Simulation summary

Within GFN1-xTB (tight binding), SiC (P-6m2) (+2% uniaxial strain along [1-100]) (remark: without LO-TO splitting) is found to have a maximum zone-center phonon frequency (no LO-TO splitting) of 861 cm⁻¹. Experimentally, unstrained SiC (3C (zinc blende), F-43m) has a highest zone-centre phonon of 797.5 cm⁻¹ (292 K, FTIR reflectance).
Within r2SCAN, a 2D sheet of InS (biaxial in-plane strain ε = +1.5%) is found to have a valence band maximum below the vacuum level of 6.6 eV.
Within LDA, CuSbTe2 (R3m, No. 160) (under 6 GPa) is found to have a volume of 23 Å³/atom.
Within r2SCAN+rVV10, ZrTe2 (P-3m1) is found to have a DOS within ~0.2 eV of EF of 0.284 states/eV per atom and a mean magnitude of the group velocity on the Fermi surface of 5.278 10⁵ m/s.
LaNbO4 (I41/a) (+2% biaxial strain in the (001) plane) was studied in PET-OMAD-S (machine-learned potential), where its volume equals 14 Å³/atom. Experimentally, unstrained LaNbO4 (C2/c) has a volume of 13.85 Å³/atom (diffraction).
Within PBEsol, a sheet of TiSnS2Se2 is found to have a unit-cell edge length a of 3.516 Å, a b-axis lattice constant of 6.401 Å, a mean distance to the closest neighbouring atom of 2.514 Å and a thickness t measured between outermost atomic centres of 3.236 Å.
Within PET-OMat-S (machine-learned potential), cuprite Cu2O (remark: without LO-TO splitting) is found to have a maximum zone-center phonon frequency (no LO-TO splitting) of 618 cm⁻¹. In the lab, Cu2O (Pn-3m) shows a highest zone-centre phonon of 605 cm⁻¹ (cuprite, single crystal, infrared reflectance with Kramers-Kronig transformation).
Within PBE, CaAl2ZrO6 (R32) is found to have a theoretical E_gap of 3.7 eV.